Simulation summary

1. Mg3LaMn4O12 (Im-3, #204): DFT-r2SCAN largest spin moment on one atom 3.150 μB
2. Na4RuIrO6 (C2, #5), ε_[100] = +1.5%, uniaxial: HSE06@PBE largest spin moment on one atom 1.524 μB
3. CrI2 (P21), +3% biaxial strain in the (010) plane: DFT-HSE06 largest spin moment on one atom 3.827 μB; vs experiment: unstrained CrI2 (Cmc21): ordered moment = 2.95 μB (for Cr, 8 K, time-of-flight neutron powder diffraction)
4. LaFeLu2O6 (Amm2, #38): PW91 largest spin moment on one atom 3.916 μB
5. MgMn8O13 (R-3, #148): DFT-r2SCAN largest spin moment on one atom 4.000 μB
6. InMnO3 (P63/mmc, #194), (0001) biaxial strain, ε = -0.8%: DFT-HSE06 (remark: not the ground state) largest spin moment on one atom 3.326 μB; vs experiment: unstrained InMnO3 (hexagonal manganite, P63cm): ordered moment = 3.25 μB (for Mn, 1.5 K, neutron powder diffraction)
7. In2RuFeO6 (R3, #146), in the unit cell of Bi2RuFeO6: DFT-PBEsol (remark: doubtful) largest spin moment on one atom 3.638 μB
8. SrNi2Cr2O8 (P1, #1): PBE+U largest spin moment on one atom 1.780 μB
9. Ni7PbO12 (R-3, #148): PBE+U largest spin moment on one atom 1.720 μB
10. La2Mn2SnO9 (C2/m, #12): DFT-r2SCAN largest spin moment on one atom 2.980 μB
11. Lu2Fe4SnSi3 (Pma2, #28): DFT-PBE largest spin moment on one atom 1.930 μB
12. V2Sn2S7Se (P3m1): LDA+U largest spin moment on one atom 1.499 μB
13. Hf2ZrVO8 (Cmmm): DFT-HSE06 largest spin moment on one atom 0.991 μB
14. GdIrRh2Ge2 (Imma, #74): PBE+U largest spin moment on one atom 6.910 μB
15. BaMn2Bi2 (I4/mmm, #139), in the unit cell of BaMn2Sb2: revTPSS largest spin moment on one atom 3.729 μB; vs experiment: unstrained BaMn2Bi2 (ThCr2Si2-type, I4/mmm): ordered moment = 3.83 μB (single crystal, for Mn, 4 K, single-crystal neutron diffraction)
16. Sr2MnF6 (Cmce): PBE+U largest spin moment on one atom 4.650 μB